DFT results

compound & symmetry & functional & remark & result & experimental value \\
\hline
Rb2IrO4 & I4/mmm & r2SCAN & - & G 34 GPa; Young's modulus 87 GPa & - \\
MgTa$_{2}$O$_{6}$ & No. 136 & r2SCAN & - & density ρ 7.81 g/cc; energy above the convex hull of competing phases 6 meV per atom; E$_{coh}$ 6.99 eV per atom & - \\
rhombohedral YOF & No. 166 & r2SCAN & - & computed band gap 5.5 eV & band gap 7.2 eV (powder) \\
V$_{3}$AuC & No. 221 & r2SCAN & - & largest local moment 0.98 μ_B; J$_{s}$ 0.00 T; spin polarization ratio at the Fermi energy (absolute value) 0.0 %; FM stabilisation energy against the most favourable competing order -39 meV per magnetic atom & - \\
Ir2CrTiB2 & P-62m & r2SCAN & - & ΔE$_{f}$ -0.7 eV per atom & - \\
NaO3 & Imm2 & HSE06 & - & computed band gap 3.4 eV & - \\
CsInBr$_{2}$ & No. 15 & r2SCAN & - & net magnetization 0.0 μ_B/atom & - \\
CuFeS$_{2}$ & No. 42 & r2SCAN & - & largest local moment 3.33 μ_B; J$_{s}$ 0.00 T; FM stabilisation energy against the most favourable competing order -432 meV per magnetic atom & CuFeS2 (chalcopyrite, tetragonal, I-42d): ordered moment 3.85 μB (for Fe, powder neutron diffraction) \\
Li$_{2}$O & No. 10 & r2SCANh & - & computed smallest direct band-gap energy E$_{g}$,dir 4.37 eV; density ρ 2.01 g/cc & Li2O (Fm-3m): density 2.02 g/cm³ \\
Rb$_{2}$Cu$_{3}$GaTe$_{4}$ & No. 21 & HSEsol & - & net magnetization 0.0 μ_B/atom & - \\
EuAc$_{3}$O$_{4}$Se$_{2}$ & No. 156 & the Hubbard-I limit (on PBEsol, with multiplets scaled to measurement) & - & valency of the lanthanide ion within Hubbard-I 3; energy to transfer an electron from the filled bands into the 4f shell 2.1 eV & - \\
Rb$_{3}$FeCl$_{5}$ & No. 63 & r2SCAN+rVV10 & the magnetic order is undecided & largest local moment 3.47 μ_B; J$_{s}$ 0.19 T; FM stabilisation energy against the most favourable competing order 0.0 meV per magnetic atom & - \\
Na$_{4}$GeO$_{4}$ & No. 114 & r2SCAN & - & volume per atom 13 Å3/atom & - \\
Rh$_{2}$PdH$_{5}$ & No. 156 & r2SCAN & - & density ρ 8.86 g/cc; energy above the convex hull of competing phases 12 meV per atom; E$_{coh}$ 3.36 eV per atom; total DOS at the Fermi energy 0.24 per eV per atom & - \\
HfYbF6 & Fm-3m & r2SCAN & - & density ρ 4.88 g/cc; energy above the convex hull of competing phases 24 meV per atom; E$_{coh}$ 5.76 eV per atom & - \\
LiCrF$_{5}$ & No. 15 & r2SCAN+U & - & computed smallest direct band-gap energy E$_{g}$,dir 1.45 eV & - \\